Simulation summary

We ran vdW-DF3-opt2 on HoAu3 (Pmmn) and found that its length of lattice vector a is 4.986 Å, its b lattice parameter is 6.094 Å and its c lattice constant is 5.098 Å. Experimentally, it has a = 4.966, b = 6.06, c = 5.086 Å (diffraction, on the paper's own axes). When YAB (YAl3(BO3)4) (R32) is calculated with vdW-DF2, Reuss's bound, as under hydrostatic pressure, the B0 is 172 GPa. We ran G0W0 from r2SCAN, plus r2SCAN's shift by spin-orbit coupling on potassium red bronze (KMo3O9) (r2SCAN-optimized structure) and found that its theoretical smallest valence-to-conduction band separation at the same k-point is 1.44 eV. We ran HSE06 on silver orthoperiodate (R-3c) and found that its length of lattice vector a is 5.968 Å and its c lattice constant is 32.445 Å. Experimentally, it has a = 5.937, c = 32.147 Å (diffraction). We ran revPBE on niobium nitride (Fm-3m) and found that its formation enthalpy is -0.81 eV/atom. In experiments on NbN (phase not stated), the formation enthalpy is -56.2 kcal/mol (298 K). When rock-salt lithium iodide is calculated with PBE, the formation enthalpy is -1.20 eV/atom. Experimentally, it has a formation enthalpy of -64.6 kcal/mol (NaCl type, 298 K). We ran r2SCAN on La4Cu6MnS10 (P-1) and found that its length of lattice vector a is 6.604 Å, its b lattice parameter is 7.301 Å, its c lattice constant is 8.822 Å, its lattice angle α is 83.56 deg, its ∠(a, c) is 74.30 deg and its unit-cell parameter γ is 89.86 deg. We ran r2SCAN-L on orthorhombic PdSe2 (Pbca) and found that its length of lattice vector a is 5.782 Å, its b lattice parameter is 5.932 Å and its c lattice constant is 8.168 Å. In experiments on it, a = 5.741, b = 5.866, c = 7.691 Å (powder, on the paper's own axes). We ran AM05 on hcp Tb (P63/mmc) and found that its isotropic shear modulus is 25.0 GPa, its E (polycrystalline average) is 62.2 GPa, its isotropic Poisson ratio ν is 0.244, its single-crystal elastic constant C11 is 72.8 GPa, its single-crystal elastic constant C12 is 21.2 GPa and its single-crystal elastic constant C13 is 23.1 GPa. When Tb (P63/mmc) is measured, the shear modulus is 22.1 GPa (α, close-packed hexagonal, 300 K), the Young's modulus is 55.7 GPa (hcp, 298 K), the Poisson's ratio is 0.255 (alpha, hcp), the C11 is 67.88 GPa (α, hcp, single crystal, 300 K, adiabatic), the C12 is 24.65 GPa (295 K, measured values compiled by Hearmon) and the C13 is 21.8 GPa (single crystal). When CrB-type scandium monosilicide is calculated with HSE06, the formation enthalpy is -0.87 eV/atom. When Pb2MnO4 (P-421c) is calculated with BLYP, the formation enthalpy is -1.48 eV/atom. When LiCrGe2O6 (P21/c) is calculated with rVV10, the length of lattice vector a is 9.692 Å, the b lattice parameter is 8.799 Å, the c lattice constant is 5.392 Å and the ∠(a, c) is 103.15 deg. In the lab, LiCrGe2O6 (P21/c) shows a = 9.792, b = 8.715, c = 5.335 Å (monoclinic pyroxene, low-temperature, 2 K, neutron powder diffraction, on the paper's own axes). We ran PBE+D3 on rock-salt europium telluride (Fm-3m) and found that its isotropic shear modulus is 26.0 GPa, its E (polycrystalline average) is 63.4 GPa, its isotropic Poisson ratio ν is 0.220, its single-crystal elastic constant C11 is 109 GPa, its single-crystal elastic constant C12 is 2.2 GPa and its single-crystal elastic constant C13 is 2.2 GPa. As measured, EuTe (Fm-3m) has a C11 of 93.6 GPa (77.6 K) and a C12 of 6.7 GPa (77.6 K). We ran G0W0 from r2SCAN, plus r2SCAN's shift by spin-orbit coupling on mercurous chloride (I4/mmm) (lattice parameters and atomic positions from r2SCAN+rVV10) and found that its theoretical smallest valence-to-conduction band separation at the same k-point is 4.57 eV. We ran r2SCANh on chalcopyrite copper indium diselenide and found that its isotropic shear modulus is 24.2 GPa, its E (polycrystalline average) is 64.1 GPa, its isotropic Poisson ratio ν is 0.328, its single-crystal elastic constant C11 is 80.5 GPa, its single-crystal elastic constant C12 is 52.2 GPa and its single-crystal elastic constant C13 is 52.7 GPa. Experiment gives it a shear modulus of 21.81 GPa (polycrystal, 295 K, from pulse-echo speeds of sound), a Young's modulus of 68.8 GPa (chalcopyrite, ultrasound) and a Poisson's ratio of 0.35 (polycrystal, 295 K, from pulse-echo speeds of sound). We ran HISS on orthorhombic strontium plumbate (Pnma) (r2SCAN-optimized structure) and found that its theoretical bandgap energy is 1.70 eV. In experiments on it, the band gap is 1.76 eV (optical). When K2ZnSn2Se6 (P4/ncc) is calculated with r2SCAN+rVV10, the volume per atom is 29.5 Å^3/atom. As measured, it has a volume of 29.55 Å³/atom (293 K, diffraction). When c-boron arsenide (r2SCAN-optimized structure) is calculated with HISS, the theoretical smallest valence-to-conduction band separation at the same k-point is 4.54 eV. Measurements on BAs (F-43m) find a smallest direct gap of 4.12 eV (298 K, ellipsometry). We ran r2SCAN on CsYCdSe3 (Cmcm) and found that its formation enthalpy is -1.61 eV/atom. We ran HSE06 on hexagonal InGaO3 (P63/mmc) and found that its volume per atom is 11.5 Å^3/atom. Experimentally, it has a volume of 11.42 Å³/atom (diffraction). We ran HSEsol on β-cadmium tellurite (Pnma) and found that its formation enthalpy is -1.14 eV/atom. In experiments on CdTeO3 (amorphous), the formation enthalpy is -618 kJ/mol. When orthorhombic cesium lead bromide (Pnma) is calculated with vdW-DF-cx, Reuss's bound, as under hydrostatic pressure, the B0 is 16 GPa. When CsPbBr3 (Pnma) is measured, the bulk modulus is 17.5 GPa (orthorhombic perovskite, 300 K, high-pressure synchrotron powder XRD). We ran PBE on sulvanite Cu3VS4 (P-43m) (remark: without LO-TO splitting) and found that its maximum zone-center phonon frequency (no LO-TO splitting) is 436 cm⁻¹. We ran BEEF-vdW on thallium gallium telluride (I4/mcm) and found that its length of lattice vector a is 8.753 Å and its c lattice constant is 7.030 Å. When TlGaTe2 (I4/mcm) is measured, a = 8.429 Å.